Computed values

TbScBr3 (Pbam) by r²SCAN+rVV10 => bulk modulus 19 GPa
ScHfSi₄ (Amm2, no. 38) by r2SCAN => bulk modulus 111 GPa
Na2PaBr6 (Pnnm) by r²SCAN+rVV10 => bulk modulus 18 GPa
YPtGe (Pnma, no. 62) by r2SCAN => bulk modulus 131 GPa
LaBe₁₂Si (Fm-3c, no. 226) by r2SCAN => bulk modulus 109 GPa
titanium dioxide-II (Pbcn, no. 60) by r²SCAN+U+rVV10 => bulk modulus 235 GPa; vs expt.: bulk modulus = 258 GPa (powder)
V₂Mo₂O₁₁ (P2₁/m, no. 11) by r²SCAN+rVV10 => bulk modulus 66 GPa
Ta₂Al₄C₅ (R-3m, no. 166) by r2SCAN => bulk modulus 223 GPa